Calculated properties

Q: What does DFT (LDA) give for Sc$_{3}$GeN (space group Pm$\bar{3}$m) (external pressure of 6 GPa)?
A: The density of states within about 0.2 eV of the Fermi level is 0.512 states/eV per atom.

Task: estimate the AM05 result for Sr$_{2}$RuPt$_{3}$Si$_{4}$ (space group P$\bar{4}$m2).
Answer: density of states within about 0.2 eV of the Fermi level 0.391 states/eV per atom

Q: What does DFT-r2SCAN give for In5PBi2Sb2 (space group I-4m2)?
A: The density of states within about 0.2 eV of the Fermi level is 0.041 states/eV per atom.

Q: What does DFT-PBEsol give for PbCdTeSe (space group P4/mmm)?
A: The density of states within about 0.2 eV of the Fermi level is 0.171 states/eV per atom and the mean Fermi velocity is 6.598 10⁵ m/s.

Task: estimate the MS0 result for B2 TiAu (space group Pm$\bar{3}$m) (external pressure of 5 GPa).
Answer: density of states within about 0.2 eV of the Fermi level 0.668 states/eV per atom, mean Fermi velocity 3.990 10⁵ m/s, spin polarisation near the Fermi level 11.75 % and largest spin moment on one atom 0.787 μB
As measured, TiAu (orthorhombic Pmma) at ambient pressure has an ordered moment of 0.15 μB (for Ti, neutron diffraction).

Task: estimate the OFR2 result for NbSi2 (space group Cmcm).
Answer: density of states within about 0.2 eV of the Fermi level 0.403 states/eV per atom

Task: estimate the HISS+SOC result for AgTeS$_{2}$ (space group Pmn2$_{1}$) (ε$_{biax}$ = +1% in the (010) plane).
Answer: density of states within about 0.2 eV of the Fermi level 0.120 states/eV per atom

Task: estimate the DFT (LDA) result for TaW$_{2}$B$_{4}$ (space group Immm) (shear strain of +3.38% between the [100] and [010] directions).
Answer: density of states within about 0.2 eV of the Fermi level 0.301 states/eV per atom, energy relative to the unstrained cell 9.485 meV/atom and shear stress 9.399 GPa

Q: What does DFT-r2SCAN give for Pd$_{2}$Cu$_{3}$ (space group I4/mmm)?
A: The density of states within about 0.2 eV of the Fermi level is 0.272 states/eV per atom.

Q: What does SOGGA give for PdPtSi$_{2}$ (space group P4mm) (+1% [100] uniaxial strain, lateral dimensions fixed)?
A: The density of states within about 0.2 eV of the Fermi level is 0.187 states/eV per atom, the mean Fermi velocity is 7.337 10⁵ m/s, the energy relative to the unstrained cell is 0.989 meV/atom and the uniaxial stress, positive in tension is 2.351 GPa.

Task: estimate the DFT-r2SCAN result for Sc$_{3}$As$_{2}$Te (space group P$\bar{3}$m1).
Answer: density of states within about 0.2 eV of the Fermi level 0.280 states/eV per atom, shear modulus (Hill average) 55.49 GPa, Young's modulus (Hill average) 135.9 GPa, elastic constant C11 154.4 GPa, elastic constant C12 42.43 GPa and elastic constant C13 51.84 GPa

Q: What does DFT-HSE06 give for GdCoPbSi2 (space group Aem2) (at 10 GPa)?
A: The density of states within about 0.2 eV of the Fermi level is 0.274 states/eV per atom, the spin polarisation near the Fermi level is 3.01 % and the largest spin moment on one atom is 7.075 μB.

Task: estimate the GW (G₀W₀@PBEsol) result for LiPd$_{2}$Sb (space group Fm$\bar{3}$m).
Answer: density of states within about 0.2 eV of the Fermi level 0.410 states/eV per atom and mean Fermi velocity 7.967 10⁵ m/s

Task: estimate the HSE06+D3(BJ) result for Ge$_{3}$S$_{4}$Te$_{2}$ (space group P3m1) (+1% (0001) biaxial strain, out-of-plane dimension fixed).
Answer: density of states within about 0.2 eV of the Fermi level 0.394 states/eV per atom

Q: What does DFT-r2SCAN give for HfTaV2O6 (space group R3) (remark: not the ground state)?
A: The density of states within about 0.2 eV of the Fermi level is 0.137 states/eV per atom, the spin polarisation near the Fermi level is -100 % and the largest spin moment on one atom is 2.456 μB.

Task: estimate the DFT-PBEsol result for Pd$_{8}$Al (space group I4/mmm) (external pressure of 3 GPa).
Answer: density of states within about 0.2 eV of the Fermi level 1.052 states/eV per atom

Task: estimate the optB86b-vdW result for RuCo3Ge3Si (space group R3).
Answer: density of states within about 0.2 eV of the Fermi level 0.647 states/eV per atom, spin polarisation near the Fermi level -40.05 % and largest spin moment on one atom 0.273 μB

Task: estimate the DFT (LDA) result for Hf$_{2}$Pt$_{3}$Cu$_{3}$ (space group Pmmm) (external pressure of 6 GPa).
Answer: density of states within about 0.2 eV of the Fermi level 0.694 states/eV per atom

Task: estimate the r²SCAN-L result for LaZrPd$_{6}$ (space group P4/mmm) (uniaxial [100] strain of +1.5%).
Answer: density of states within about 0.2 eV of the Fermi level 0.196 states/eV per atom, energy relative to the unstrained cell 1.720 meV/atom and uniaxial stress, positive in tension 2.200 GPa

Q: What does DFT (LDA) give for RhPtAgAl (space group F$\bar{4}$3m)?
A: The density of states within about 0.2 eV of the Fermi level is 0.616 states/eV per atom and the mean Fermi velocity is 4.245 10⁵ m/s.

Task: estimate the mBEEF result for Am$_{2}$O$_{2}$BrCl (space group P4mm) (remark: doubtful).
Answer: density of states within about 0.2 eV of the Fermi level 1.512 states/eV per atom and spin polarisation near the Fermi level 100 %

Q: What does BEEF-vdW give for Sc$_{2}$TiO (space group P6$_{3}$/mmc) (+2% (0001) biaxial strain, out-of-plane dimension fixed)?
A: The density of states within about 0.2 eV of the Fermi level is 0.942 states/eV per atom, the energy relative to the unstrained cell is 10.01 meV/atom and the mean in-plane stress, positive in tension is 4.929 GPa.

Q: What does DFT-PBEsol give for Zr$_{3}$W$_{2}$ (space group I4/mmm) (uniaxial [001] strain of +0.8%)?
A: The density of states within about 0.2 eV of the Fermi level is 1.490 states/eV per atom, the energy relative to the unstrained cell is 0.275 meV/atom and the uniaxial stress, positive in tension is 0.790 GPa.

Task: estimate the mTASK result for CaNiN (space group P4/mmm) (+0.8% uniaxial strain along [001]).
Answer: density of states within about 0.2 eV of the Fermi level 0.453 states/eV per atom and mean Fermi velocity 5.112 10⁵ m/s